Computed values

Compound & Symmetry & System & Theory & Remark & Cell volume per atom [Å^3/atom] & expt. \\
\hline
Ni$_{4}$Pt$_{4}$Fe & I4/mmm & - & DFT (PBEsol) & - & 13 & - \\
AlIn2Se3 & P1 & +1.2% uniaxial strain along [010] & HSE06+D3 & - & 29 & - \\
Rh$_{2}$MnMg & R$\bar{3}$m & - & PET-OMat-S (machine-learned potential) & - & 14 & - \\
Mg2MoInO6 & R3 & -1% biaxial strain in the (0001) plane & MACE-MPA-0 (machine-learned potential) & - & 11 & - \\
Rh$_{3}$W & P6$_{3}$/mmc & - & r2SCAN+rVV10 & - & 14 & volume 14.00 Å³/atom (diffraction) \\
Co$_{6}$MnTi & P4/mmm & +0.5% biaxial strain in the (001) plane & PET-OMat-S (machine-learned potential) & - & 11 & - \\
BeIn5O8 & F-43m & - & N12 & - & 13 & - \\
ordered SnPbSe$_{0.5}$Te$_{1.5}$ & Cmmm & at 1 GPa & HSE06 hybrid DFT & - & 31 & - \\
ordered Sn$_{0.6}$Si$_{0.1}$Ge$_{0.3}$ & Imm2 & - & r2SCAN meta-GGA & - & 30 & - \\
InPd$_{2}$Sr & Pmmn & - & SevenNet-l3i5 (machine-learned potential) & - & 24 & - \\
Sr$_{2}$AsI & R$\bar{3}$m & - & DFT (PBEsol) & - & 35 & - \\
ordered ZnS$_{0.25}$Se$_{0.75}$ & Pmn2$_{1}$ & - & r2SCAN meta-GGA & - & 22 & - \\
Ba3Ti2O7 & Imm2 & -2% biaxial strain in the (010) plane & r2SCAN meta-GGA & - & 14 & - \\
CdK$_{2}$Ge & Cmcm & at 3 GPa & HSE06 hybrid DFT & - & 30 & - \\
C$_{3}$H$_{8}$ClNO$_{4}$ & P2$_{1}$/c & at 4 GPa & SevenNet-l3i5+D3(BJ) (machine-learned potential) & - & 8 & C3H8ClNO4 (P21/c) at ambient pressure: volume 9.71 Å³/atom (293 K, diffraction) \\
Be2Mg3Se2Te3 & R3m & - & r2SCAN+rVV10 & - & 26 & - \\
Ba2MgAs2 & Cmc21 & - & PET-OMat-S (machine-learned potential) & - & 33 & - \\
Bi$_{3}$La$_{4}$Te & Pmmm & - & DFT (PBEsol) & - & 35 & - \\
SnGe & Amm2 & -1.5% uniaxial strain along [100] & r2SCAN meta-GGA & - & 23 & - \\
ordered Ba$_{0.5}$Sr$_{0.5}$NiZnGe$_{2}$ & C222 & at 8 GPa & HSE06 hybrid DFT & - & 18 & - \\
hcp Al & P63/mmc & -0.8% uniaxial strain along [0001] & DFT-LDA & doubtful: the k-mesh, or the interpolation on it, may be too coarse & 16 & unstrained Al (Fm-3m): volume 16.41 Å³/atom (diffraction) \\
GeSb$_{6}$S$_{10}$ & R$\bar{3}$m & at 1.5 GPa & rev-vdW-DF2 & - & 23 & - \\
AlCuSiTe$_{4}$ & I$\bar{4}$ & -1% biaxial strain in the (001) plane & DFT (PBEsol) & - & 28 & - \\
Mg2Cd5Te7 & R3m & +2.25% biaxial strain in the (0001) plane & PET-MAD-S 1.6 (machine-learned potential) & - & 36 & - \\
In$_{4}$BaO$_{7}$ & Pmmn & - & DFT (PBEsol) & - & 16 & - \\
Al$_{2}$Pt$_{2}$LaMg & P$\bar{3}$m1 & - & HSE06 hybrid DFT & - & 20 & - \\
VLiCs$_{2}$I$_{6}$ & P$\bar{3}$m1 & +1% uniaxial strain along [0001] & vdW-DF2 & - & 42 & - \\
TlLaSeTe & P$\bar{6}$m2 & - & mBEEF & - & 36 & - \\
IrPd2Ge4 & P-1 & +1% uniaxial strain along [001] & r2SCAN meta-GGA & - & 17 & - \\
CTe$_{2}$ & Pbcn & - & PET-OMAD-S+D3(BJ) (machine-learned potential) & - & 25 & - \\
GaRuPdHf & F$\bar{4}$3m & - & HSE06 hybrid DFT & - & 16 & - \\
ScPrSb & I4/mmm & - & r2SCAN meta-GGA & - & 29 & - \\